First-principles data

Formula	Symmetry	Case	Method	Result	experimental value
orthorhombic MnSe	Cmc21, No. 36	-	r²SCANh	maximum local spin moment 4.490 Bohr magnetons	-
monoclinic MnCd2I5Cl	Cm, No. 8	ε_[100] = -3%, uniaxial	rVV10	maximum local spin moment 4.374 Bohr magnetons; strain energy E_s 3.382 meV per atom; σ_uniaxial (tensile > 0) -1.055 GPa	-
trigonal CuAcTeO6	P312, No. 149	-	PBEsol+SOC	maximum local spin moment 0.887 Bohr magnetons; magnitude of the largest atomic orbital magnetic moment 0.080 Bohr magnetons	-
tetragonal SnMnNa2S4	I-4, No. 82	-	HSE12	maximum local spin moment 4.431 Bohr magnetons	-
Cs2VMnF6	Fm-3m	-	r²SCAN+SOC	maximum local spin moment 4.615 Bohr magnetons; magnitude of the largest atomic orbital magnetic moment 0.028 Bohr magnetons	-
hexagonal Gd2O2S	P-3m1, No. 164	-	HISS	maximum local spin moment 6.871 Bohr magnetons	ordered moment = 6.78 μB (powder, for Gd, 1.8 K, magnetisation plateau above 12 T)
orthorhombic VClBr3	Pmn21, No. 31	pressure: 3 GPa	sX-LDA	maximum local spin moment 1.368 Bohr magnetons	-
rhombohedral NiLi2O2	R-3m, No. 166	-	rev-vdW-DF2	maximum local spin moment 1.486 Bohr magnetons	-
rhombohedral ErOF	-	-	r²SCAN0	maximum local spin moment 2.980 Bohr magnetons	-
monoclinic CuMnSr4O6	C2/m, No. 12	-	OFR2	maximum local spin moment 3.085 Bohr magnetons	-
LaMnSbO6	P312	-3% biaxial strain in the (10-10) plane	B3PW91	maximum local spin moment 2.867 Bohr magnetons	-
VPt2S6	C2/m	-	PBEsol+SOC	maximum local spin moment 1.068 Bohr magnetons; magnitude of the largest atomic orbital magnetic moment 0.036 Bohr magnetons	-